Compound, Space group, System, Functional, Result, lab value
La4Bi3Se, P2/c, (111) surface, r2SCAN+rVV10, work function 3.32 eV, -
BiMgO3, R3, -, HSE06, theoretical least direct gap 2.63 eV, -
RaVS3, Cmc2_1, (110) face, r2SCAN, surface energy 0.35 J/m2, -
B4 MgSe, -, "temperature: 300, grain: 1", r2SCAN, lattice thermal conductivity in its best direction at 300 K by the Boltzmann equation in r2SCAN 27.44 W/(m K); mean lattice thermal conductivity with one isotope of each element at 300 K by the Boltzmann equation in r2SCAN 27.38 W/(m K); share of the heat-carrying phonons' scattering that is by four-phonon collisions at 300 K by the Boltzmann equation in r2SCAN 18.5 %; free path beyond which half of the heat is carried at 300 K by the Boltzmann equation in r2SCAN 87.0 nm; lattice thermal conductivity along a at 300 K by the Boltzmann equation in r2SCAN 23.52 W/(m K); lattice thermal conductivity along b at 300 K by the Boltzmann equation in r2SCAN 23.52 W/(m K), -
Cu3TeSe4, Cmmm, -, r2SCAN+rVV10, density 7.00 g/cm³; energy above competing phases 128 meV/atom; cohesive energy 3.23 eV/atom; states at Fermi level 0.53 per eV per atom, -
Nd5Bi4Te, I4/m, -, r2SCAN+rVV10, volume 33.6 Å³/atom, -
In3CrO6, R-3, -, r2SCAN, free path beyond which half of the heat is carried at 300 K by the Boltzmann equation in r2SCAN 146.8 nm; share of the heat-carrying phonons' scattering that is by four-phonon collisions at 300 K by the Boltzmann equation in r2SCAN 3.5 %, -
Zr2N2S, P6_3/mmc, -, "derived from AMSET without the carriers' screening of phonons (r2SCAN's bands fitted to HSE06's, with spin-orbit coupling), and from the phonons' Boltzmann equation (r2SCAN+rVV10)", peak figure of merit with electrons at 600 K for the lattice scaled from 300 K 0.054, -
NbO, Pm-3m, -, "a learned potential, quasi-harmonic to first order, on a structure that the potential relaxed and DFT didn't", thermal expansion along c at 300 K by a learned potential 4.8 10⁻⁶/K, "linear thermal expansion coefficient = 4.8 10⁻⁶/K (295 to 1123 K, quoted in a table)"
karrooite (MgTi2O5), -, -, r2SCAN, lattice thermal conductivity in its best direction at 300 K by the Boltzmann equation in r2SCAN 10.82 W/(m K), -
2H-WTe2, P63/mmc, -, r2SCAN+rVV10, density 9.46 g/cm³; energy above competing phases 30 meV/atom; cohesive energy 4.55 eV/atom, "WTe2 (orthorhombic, Pmn21): density = 9.43 g/cm³ (298 K)"
AcSb, Fm-3m, -, r2SCAN, magnetic moment 0.00 μB/atom, -